Computed values

## orthorhombic La2Br4ICl (Amm2), at 1 GPa
PBEsol results
static dielectric constant κ: 9.5

## monoclinic Y2C3N6 (C2/m), -4.5% biaxial strain in the (001) plane
HISS results
theoretical band-gap energy: 3.90 eV

## Sr2Ca2SbBiO (I4mm)
DD-r²SCANH results
theoretical minimum direct band gap: 1.877 eV

## monoclinic CsRb5Au2Br4 (C2/m)
r²SCAN results
lattice parameter a: 8.560 angstrom
lattice parameter b: 14.91 angstrom
unit-cell parameter c: 8.557 angstrom
density: 4.106 g/cm3
mean distance to the closest neighbouring atom: 3.445 angstrom
conventional unit cell angle β: 109.4 °

## rhombohedral SrAg2Ga (R-3m), +1.6% uniaxial strain along [1-100], other dimensions held
HSE06 results
electronic DOS in a window of about ±0.2 eV centered on the Fermi energy: 0.459 states/eV per atom
average band velocity magnitude at EF: 7.218 10⁵ m/s
applied uniaxial stress (σ > 0 for tension): 1.778 GPa

## tetragonal B5N4As (I-4), on the lattice of B5N4P
HSE12s results
theoretical minimum direct band gap: 4.652 eV

## orthorhombic SrCuO2 (Cmmm)
PBEsol results
volume: 12.9 Å^3/atom

## orthorhombic Ti2NbAl9 (Fmmm)
r²SCAN+rVV10 results
electronic DOS in a window of about ±0.4 eV centered on the Fermi energy: 0.334 states/eV per atom

## rhombohedral NaBe4As3 (R-3m)
PBEsol results
bulk modulus B: 61 GPa

## orthorhombic ZnPt2In (Pmm2), -0.5% biaxial strain in the (010) plane
LDA (VWN) results
electronic DOS in a window of about ±0.2 eV centered on the Fermi energy: 0.270 states/eV per atom
average band velocity magnitude at EF: 10.63 10⁵ m/s

## monoclinic InGa2Al3As4Sb2 (Cm), +3% uniaxial strain along [100]
r²SCAN results
lattice parameter a: 15.97 angstrom
lattice parameter b: 4.148 angstrom
unit-cell parameter c: 9.857 angstrom
density: 4.648 g/cm3
mean distance to the closest neighbouring atom: 2.525 angstrom
shortest bond length from Sb to its first coordination sphere: 2.598 angstrom

## PdPtNi8 (P4/m)
EAM (force field) results
bulk modulus B: 189 GPa

## tetragonal CaIr2SiGe (I4mm)
HSE06 results
lowest zone-center optical phonon frequency (negative if imaginary): 127.3 cm^-1

## monoclinic RbKCaSnO4 (P2/m)
PBEsol results
remark: without LO-TO splitting
highest phonon wavenumber at q = 0 (without LO–TO splitting): 512 cm^-1

## tetragonal AuPt2Zn (I-4m2)
HSE06 results
ΔHf: -0.28 eV atom⁻¹

## orthorhombic WTiSiGe3 (Amm2)
PBEsol results
bulk modulus B: 165 GPa

## triclinic CdGa2S3Se (P1)
PBEsol results
orientationally averaged effective hole mass (harmonic average): 0.422 m_e

## hafnium indium carbide MAX phase, at 16 GPa
HSE06 results
electronic DOS in a window of about ±0.2 eV centered on the Fermi energy: 0.196 states/eV per atom

## orthorhombic NbMoRuPt (Ama2)
HSE06 results
ΔHf: -0.22 eV atom⁻¹

## trigonal Al3PSb2 (P3m1)
r²SCAN0 results
theoretical minimum direct band gap: 1.910 eV

## trigonal MgZn2F6 (P-31m), at 4 GPa
HSE06 results
theoretical band-gap energy: 7.11 eV

## cubic Hf3NbCN3 (Pm-3m)
r²SCAN+SOC results
electronic DOS in a window of about ±0.2 eV centered on the Fermi energy: 0.327 states/eV per atom

## Ni2HfAs2 (P-3m1)
PET-OMat-S (machine-learned potential) results
Voigt–Reuss–Hill shear modulus: 17.49 GPa
E_Hill: 50.35 GPa
C11: 218.5 GPa
C12: 112.4 GPa
C13: 97.69 GPa
C33: 194.4 GPa

## triclinic YCuTe2O8 (P-1), on the lattice of YCuW2O8
MACE-MPA-0 (machine-learned potential) results
remark: without LO-TO splitting
highest phonon wavenumber at q = 0 (without LO–TO splitting): 738 cm^-1

## rhombohedral Rb2InBiCl6 (R3)
rVV10 results
remark: doubtful: it includes the strain energy of another functional's geometry
ΔHf: -1.56 eV atom⁻¹

## BaAl2O4 (C2)
SevenNet-0 (machine-learned potential) results
ΔHf: -3.10 eV atom⁻¹
experiment: BaAl2O4 (P63): formation enthalpy = -2327.6 kJ/mol, or -3.4462 eV/atom (298 K)

## γ-magnesium silver antimonide
WC results
theoretical band-gap energy: 0.00 eV
experiment: MgAgSb (I-4c2): band gap = 0.16 eV (estimate from experiment)

## orthorhombic TiNi2 (Cmcm), +1% uniaxial strain along [010]
PBEsol results
remark: doubtful: the average over energy may be far from the value at the Fermi level itself, and can even change the other way
electronic DOS in a window of about ±0.2 eV centered on the Fermi energy: 0.891 states/eV per atom

## Fe2Ga2S5 (P-3m1), +2.4% uniaxial strain along [11-20], other dimensions held
r²SCAN+rVV10 results
remark: not the ground state
lowest zone-center optical phonon frequency (negative if imaginary): -581.4 cm^-1

## PdAl2 (Fm-3m), +2.4% biaxial strain in the (001) plane
HSE06 results
lowest zone-center optical phonon frequency (negative if imaginary): 224.2 cm^-1

## orthorhombic Ca4SeTe3 (Cmmm), +1.5% uniaxial strain along [010]
r²SCAN results
remark: without LO-TO splitting
highest phonon wavenumber at q = 0 (without LO–TO splitting): 238 cm^-1

## KRbSrZn2Se4 (Cm)
optB88-vdW results
remark: doubtful: it includes the strain energy of another functional's geometry
ΔHf: -1.24 eV atom⁻¹